Calculated properties

| Compound | Symmetry | System | Theory | Remark | Result | measured |
|---|---|---|---|---|---|---|
| LiMnO₂ | P2/c | tin replacing manganese (SnMn), 1 in every 8 substituted | DFT-PBEsol | - | unit cell dimension a 2.847 Å; b 5.798 Å; lattice parameter c 5.314 Å; average of the 4 shortest interatomic distances from the doping site 2.035 Å; relative change in mean atomic volume 3.073 % | - |
| InSbSeTe₂ | R3m | 2D sheet, 3 layers thick | PBE+D3(BJ) | doubtful | electron work function 5.35 eV | - |
| TiMoN₂ | P6̄m2 | neutral titanium vacancy (VTi), 36 atoms per supercell | DFT (LDA) | - | mean outward relaxation of the nearest neighbours around the defect 0.084 Å; maximum host-atom displacement 0.087 Å | - |
| Sb4Se3Te3 | P-1 | - | MACE-MPA-0+D3(BJ) (machine-learned potential) | without LO-TO splitting | ω_max(Γ) 185 1/cm | - |
| zinc-blende CdO | - | aluminum replacing cadmium (AlCd), 1 in every 16 substituted | DFT (LDA) | - | computed HOMO-LUMO gap 0.000 eV | - |
| MgHgSeTe | R3m | Sb substituting for Se, 1 in 7 | MACE-MPA-0 (machine-learned potential) | - | substitution energy E_sub 1.73 eV | - |
| ordered Cs₀.₅Rb₀.₅CdBr₃ | Fm3̄m | - | DFT-PBEsol | - | electron band mass 0.14 m_0 | - |
| PbSnSe₃ | P3m1 | 2D sheet, 3 layers thick | r²SCAN+rVV10 | - | N(E) within ~0.2 eV of EF 0.248 states/eV per atom | - |
| TiSnSe | P3m1 | - | DFT-PBE | - | N(E) within ~0.2 eV of EF 0.596 states/eV per atom; mean Fermi velocity ⟨vF⟩ 4.122 10⁵ m/s | - |
| (110) 3C-GaP surface | - | 9.6 Å thick layer | MS2 | - | ionisation energy 5.58 eV | ionisation energy 6.01 eV ((110) face) |
| 3R-MoSSe | R3m | antimony replacing selenium (SbSe), x_Sb = 25% | PBE+D3(BJ) | - | unit cell dimension a 3.251 Å; lattice parameter c 18.16 Å; average of the 3 shortest interatomic distances from the doping site 2.745 Å; relative change in mean atomic volume 0.413 % | - |
| InP₃O₉ | Cc | - | MACE-MPA-0 (machine-learned potential) | - | average volume per atom 14.0 Å³ per atom | volume 13.12 Å³/atom (diffraction) |
| Ga2AlInO6 | R3 | - | DFT-PBEsol | - | mass per unit volume 6.229 g/cm3; mean distance to the closest neighbouring atom 1.931 Å; unit cell dimension a 5.065 Å; lattice parameter c 13.58 Å; mean interatomic distance between aluminum and its 6 nearest neighbouring atoms 1.932 Å; mean interatomic distance between indium and its 6 nearest neighbouring atoms 2.179 Å | - |
| (010) ordered Ge₀.₅Si₀.₅O₂ surface | Cmmm | 6.1 Å thick layer | DFT-PBE | - | computed direct gap Eg,dir 2.551 eV | - |
| (110) D03 Fe₃Al surface | - | 6.0 Å thick layer | DFT-PBEsol | - | net magnetic moment μ 1.67 Bohr magnetons per atom | - |
| monoclinic CoGe | C2/m | (100) surface, 5.7 Å film | PET-OMat-S (machine-learned potential) | - | surface energy per unit area 1.66 J/m^2 | - |
| ordered W₀.₂₅Mo₀.₇₅S₂ | Pmm2 | - | PBE+D3(BJ) | - | unit cell dimension a 3.150 Å; b 12.09 Å; lattice parameter c 5.456 Å | - |
| (001) MnFeGaAs surface | P2₁ | 4.7 Å thick layer | DFT-PBEsol | - | surface energy per unit area 1.22 J/m^2 | - |
| CdI2-type PtSe₂ | - | - | DFT (LDA) | - | N(E) within ~0.2 eV of EF 0.250 states/eV per atom; mean Fermi velocity ⟨vF⟩ 4.836 10⁵ m/s | - |
| ordered Sr₀.₇₅Ca₀.₂₅Si₂ | C222 | - | DFT-PBEsol | doubtful | N(E) within ~0.4 eV of EF 0.284 states/eV per atom | - |
| PtPdSi₂ | Pmn2₁ | - | DFT-PBE | - | unit cell dimension a 3.563 Å; b 5.631 Å; lattice parameter c 6.086 Å; mass per unit volume 9.728 g/cm3; mean distance to the closest neighbouring atom 2.449 Å; minimum distance between any two atoms 2.439 Å | - |
| (001) Ta₃Ge₂Si₄ surface | C2 | 6.7 Å thick layer | DFT-PBE | - | computed bandgap energy 0.00 eV | - |
| SiGe | P1 | In substituting for Si (site 6 of 6), 1 in 24 | DFT (r2SCAN) | doubtful | substitution energy E_sub 0.88 eV | - |
| Hf₄Zr₂CN₅ | Cm | - | DFT (r2SCAN) | - | N(E) within ~0.4 eV of EF 0.278 states/eV per atom; ΔE_mix vs. C2/m Hf₂ZrN₃ and C2/m Hf₂ZrC₃ -31.37 meV atom⁻¹ | - |
| (010) MgCd₂C₃N₆ surface | C2/m | 10.3 Å thick layer | SevenNet-0 (machine-learned potential) | - | surface energy per unit area 0.37 J/m^2 | - |
| beta-GaAlO₃ | - | - | SCAN | doubtful: it includes the strain energy of another functional's geometry | E_form -2.75 eV per atom | - |
| zircon-type ScAsO₄ | - | - | DFT (LDA) | doubtful: it includes the strain energy of another functional's geometry | E_form -2.46 eV per atom | - |
| MgZn₂O₃ | P3m1 | - | PBE0@PBE | - | computed largest Eg near the Fermi energy 3.833 eV; computed HOMO-LUMO gap 3.833 eV | MgZn2O3 (alloy, P63mc): band gap 3.99 eV (film, optical transmission) |
| IrPtSi₂ | P2₁/m | - | DFT-PBEsol | - | minimum distance between any two atoms 2.395 Å | - |
| KFeF₃ | I4/mcm | neutral fluorine vacancy (VF) (site 2 of 2), 30 atoms per supercell | DFT-PBEsol | - | N(E) within ~0.4 eV of EF 0.651 states/eV per atom; spin polarization near the Fermi level -99.80 %; net spin magnetic moment per cell 23 Bohr magnetons; largest local spin magnetic moment μ_spin 3.345 Bohr magnetons | - |
| rock-salt PbSe | - | neutral lead vacancy (VPb), 32 atoms per supercell | DFT-PBE | doubtful | net spin magnetic moment per cell 0.326 Bohr magnetons; largest local spin magnetic moment μ_spin 0.020 Bohr magnetons | - |
| CoNiGeSi | Pmc2₁ | - | SevenNet-0 (machine-learned potential) | - | E_form -0.41 eV per atom | - |